moissanite-6H (SiC) by r²SCAN+D3(BJ) (remark: doubtful: it includes the strain energy of another functional's geometry) → ΔE relative to P63/mmc -585.6 meV per atom
HgMg2S2Se (P3m1) by GGA-PBEsol → orientationally averaged effective hole mass (harmonic average) 0.311 mₑ, modulus of rigidity (Hill average) 16.10 GPa, E_VRH 43.99 GPa, single-crystal elastic constant C11 83.64 GPa, single-crystal elastic constant C12 45.05 GPa
CdSnPAs (R3m), -2.4% uniaxial deformation along [0001] by PBE+D3 → average volume per atom 27.4 Å3/atom
MgZn2S2Se (P3m1) by revPBE → average volume per atom 22.8 Å3/atom
NiAs-type PtSn, -1% uniaxial deformation along [11-20] by GGA-PBE → c lattice constant 5.513 Å, density 12.49 g/cm^3, average nearest-neighbour interatomic distance 2.768 Å, minimum first-shell distance around Sn 2.779 Å, maximum distance from Sn to its first-shell neighbors 2.781 Å, average transverse strain 0.445 %; vs experimental value: unstrained PtSn (niggliite, P63/mmc): a = 4.1, c = 5.432 Å; unstrained PtSn (niggliite, nickeline group, P63/mmc): density = 13.18 g/cm³
Mg5Se2Te3 (C2/m) by GGA-PBE → lowest ω_opt(Γ) (< 0 if imaginary) 37.06 cm^-1
Ta2Se8I (I422), +0.8% biaxial strain in the (001) plane by GGA-PBE → lattice parameter a 9.847 Å, c lattice constant 12.96 Å, density 5.923 g/cm^3, average nearest-neighbour interatomic distance 2.545 Å, minimum first-shell distance around I 3.352 Å, maximum distance from I to its first-shell neighbors 3.352 Å; vs experimental value: unstrained Ta2Se8I (I422): a = 9.555, c = 12.797 Å (powder X-ray diffraction)
Hf2ZrSe6 (P-3m1), -2% biaxial strain in the (0001) plane by PBE+D3(BJ) → average volume per atom 23.5 Å3/atom
In3Ga5Se6S2 (P3m1), +2% biaxial strain in the (0001) plane, other dimensions held by rev-vdW-DF2 (remark: doubtful: the gap is so narrow that the bands may be inverted) → electron band mass 0.08 mₑ
In2PCl (P-6m2), P = 2 GPa by rev-vdW-DF2 → lattice parameter a 4.118 Å, c lattice constant 16.45 Å, density 4.068 g/cm^3, average nearest-neighbour interatomic distance 2.638 Å, minimum first-shell distance around In 2.465 Å, maximum distance from In to its first-shell neighbors 2.812 Å
MgI2 (R-3m), -2.4% (0001) biaxial strain, out-of-plane dimension fixed by mBJ → computed band-gap energy 4.10 eV
GeSi5N8 (I-4), at 12 GPa by GGA-PBEsol → ε(0) 9.9
Mn3O4 (Fdd2), -2.4% uniaxial deformation along [001] by GGA-PBEsol (remark: doubtful: differences from other cells or methods may come from unequal k-meshes, smearings or other settings) → maximum local spin moment 3.545 μ_B; vs experimental value: Mn3O4 (I41/amd): ordered moment = 4.2 μB (give or take 0.1, for Mn²⁺ on the tetrahedral site, the largest, at 10 K, by neutron diffraction, on a powder of the natural mineral)
LaTaO4 (P-4m2) by GGA-PBEsol → orientationally averaged effective hole mass (harmonic average) 6.512 mₑ
La2S2Te (P-3m1) by r²SCAN → average volume per atom 30.5 Å3/atom
Li2CoGeO4 (P2/m), +2% uniaxial strain along [010], other dimensions held by GGA-PBEsol → average nearest-neighbour interatomic distance 1.986 Å, minimum first-shell distance around Ge 1.876 Å, maximum distance from Ge to its first-shell neighbors 1.976 Å
epsilon-InSe by GW (G0W0@PBE) → computed band-gap energy 0.82 eV; vs experimental value: band gap = 1.31 eV (4 K, near-band-edge photoluminescence peak)
HfTaTi2O8 (Pmmm) by r²SCAN → lattice parameter a 3.076 Å, b-axis length 6.628 Å, c lattice constant 6.703 Å, density 7.086 g/cm^3, average nearest-neighbour interatomic distance 1.999 Å, minimum first-shell distance around Ti 1.976 Å
MgCdZn3S5 (R3m) by GGA-PBEsol → orientationally averaged effective hole mass (harmonic average) 0.529 mₑ
Pt3Zn3Sn2 (Pmm2), +2% biaxial strain in the (010) plane, other dimensions held by GGA-PBEsol → mean density of states in a window of roughly ±0.2 eV centred on E_F 0.360 states/eV per atom, mean in-plane stress (negative in compression) 5.158 GPa
rock-salt NaBr (Fm-3m), (111)-plane biaxial strain: +0.75% by r²SCAN+D3(BJ) → E(ε) − E(0) 0.354 meV per atom, mean in-plane stress (negative in compression) 0.305 GPa
2H-MoS2 (P6_3/mmc), P = 0.5 GPa by HSE06@PBE → computed lowest direct bandgap 2.236 eV
wolframite-type ScTaO4 (P2/c) by GGA-PBE (remark: doubtful) → electron band mass 1.66 mₑ
NaNbSeS (P-6m2), -2.25% uniaxial deformation along [0001], cell otherwise fixed by LDA → orientationally averaged effective hole mass (harmonic average) 0.623 mₑ, E(ε) − E(0) 4.592 meV per atom, uniaxial tensile stress (negative in compression) -3.344 GPa
NaCr4AgO8 (Pmmn) by r²SCAN → net spin moment 0.71 Bohr magnetons per atom
La2AlAs3 (P-6m2), P = 1.5 GPa by GGA-PBEsol → mean density of states in a window of roughly ±0.2 eV centred on E_F 0.520 states/eV per atom
NiAs-type MoN by WC → mean density of states in a window of roughly ±0.2 eV centred on E_F 0.454 states/eV per atom, ⟨v_F⟩ 7.094 10⁵ m/s
HfNbN2 (Pmmn) by PET-MAD-S 1.6 (machine-learned potential) → energy relative to the ordered P-6m2 structure -8.851 meV per atom
GeSi2O6 (C2), (001)-plane biaxial strain: +1% by GGA-PBE → average volume per atom 13.9 Å3/atom
Rb4Au7Sn2 (R-3m), +1.5% uniaxial deformation along [0001] by r²SCAN → average transverse strain -0.577 %
C3Si (P-4m2) by GGA-PBEsol → lattice parameter a 2.782 Å, c lattice constant 4.097 Å, density 3.357 g/cm^3, average nearest-neighbour interatomic distance 1.685 Å, minimum first-shell distance around Si 1.828 Å, maximum distance from Si to its first-shell neighbors 1.828 Å
SiSn (R3m) by GGA-PBE → orientationally averaged effective hole mass (harmonic average) 0.068 mₑ